DFT results

- tetragonal Sc2VPO8 in #119, 1/1 SL: r2SCAN average volume per atom 11.2 Å^3/atom
- monoclinic ordered Mo0.5W0.5Fe3 in #12, 2/2 SL: PET-OMat-S (machine-learned potential) average volume per atom 12.4 Å^3/atom
- tetragonal YIrAs in #109: PET-MAD-S 1.6 (machine-learned potential) average volume per atom 20.2 Å^3/atom
- tetragonal Gd2VAsO8 in #119, 1/1 SL: PET-OMat-S (machine-learned potential) average volume per atom 14.1 Å^3/atom
- tetragonal Sc2HfZrN4 in #123, 1/1 SL: PET-OMAD-S (machine-learned potential) average volume per atom 11.3 Å^3/atom
- tetragonal CsRbAg2Cd2Se4 in #115, 1/1 SL: MACE-MPA-0+D3(BJ) (machine-learned potential) average volume per atom 27.8 Å^3/atom
- monoclinic Mg2ZnCdSSe3 in #8, 1/1 SL: PBEsol average volume per atom 24.7 Å^3/atom
- LaIrAs in I41md: PET-MAD-S 1.6 (machine-learned potential) average volume per atom 22.1 Å^3/atom
- trigonal IrPtAl2 in #164, 3/3 SL: PET-MAD-S 1.6 (machine-learned potential) average volume per atom 14.0 Å^3/atom
- trigonal TiNb in #164, 4/4 SL: r2SCAN average volume per atom 17.9 Å^3/atom
- Heusler Co2FeGa: PET-OMat-S (machine-learned potential) average volume per atom 11.7 Å^3/atom; vs measured: volume 11.80 Å³/atom (diffraction)
- Nb2NiPt in P2/m, 2 + 2 superlattice: PET-OMat-S (machine-learned potential) average volume per atom 15.6 Å^3/atom
- tetragonal MgAl2Se2S2 in #81, 2/2 SL: r2SCAN average volume per atom 23.7 Å^3/atom
- orthorhombic LaYIr2As2 in #44, 1/1 SL: r2SCAN average volume per atom 21.2 Å^3/atom
- orthorhombic YZn2AlGa in #28, 2/2 SL: PET-MAD-S 1.6 (machine-learned potential) average volume per atom 18.0 Å^3/atom
- ST12 Ge: r2SCAN average volume per atom 20.9 Å^3/atom; vs measured: volume 20.45 Å³/atom (diffraction)
- LiNbO3-type ZnTiO3 in #161: HSE06 average volume per atom 10.3 Å^3/atom
- monoclinic CoGe in #12: PET-OMat-S (machine-learned potential) average volume per atom 13.4 Å^3/atom
- monoclinic Ba4Cu3Ag3 in #10, 1/1 SL: PBEsol average volume per atom 29.6 Å^3/atom
- hexagonal MnB2 in #191: SevenNet-0 (machine-learned potential) (remark: not the ground state) average volume per atom 7.5 Å^3/atom; vs measured: volume 7.92 Å³/atom (diffraction)
- trigonal Hg3ZnS2Te2 in #156: WC average volume per atom 28.3 Å^3/atom
- Ti2Cu3Ag3 in Pmm2, 1 + 1 superlattice: PET-MAD-S 1.6 (machine-learned potential) average volume per atom 14.9 Å^3/atom
- anatase (TiO2): SCAN+rVV10 average volume per atom 11.3 Å^3/atom; vs measured: volume 11.37 Å³/atom (298 K, diffraction)
- tetragonal SrFeCoP2 in #119: PBEsol average volume per atom 15.8 Å^3/atom
- rock salt ZnS: r2SCAN+D3(BJ) average volume per atom 15.9 Å^3/atom; vs measured: ZnS (16-layer polytype, P63mc): volume 19.78 Å³/atom (diffraction)
- monoclinic Cs3RbSn4Sb4 in #8: r2SCAN average volume per atom 41.3 Å^3/atom
- monoclinic K4Sn4As2SbP in #8: SevenNet-l3i5 (machine-learned potential) average volume per atom 33.5 Å^3/atom
- Ni2Ga2Al in P-3m1: r2SCAN average volume per atom 13.5 Å^3/atom
- tetragonal SrCaRh2O2 in #115, 1/1 SL: PBEsol average volume per atom 16.5 Å^3/atom
- monoclinic HfZrSn2S8 in #11, 2/2 SL: r2SCAN+D3(BJ) average volume per atom 22.9 Å^3/atom
- tetragonal ordered Ta0.5Nb0.5Al3 in #129, 2/2 SL: PBEsol average volume per atom 15.6 Å^3/atom
- tetragonal Hf4MnFe3 in #123: PBEsol average volume per atom 14.9 Å^3/atom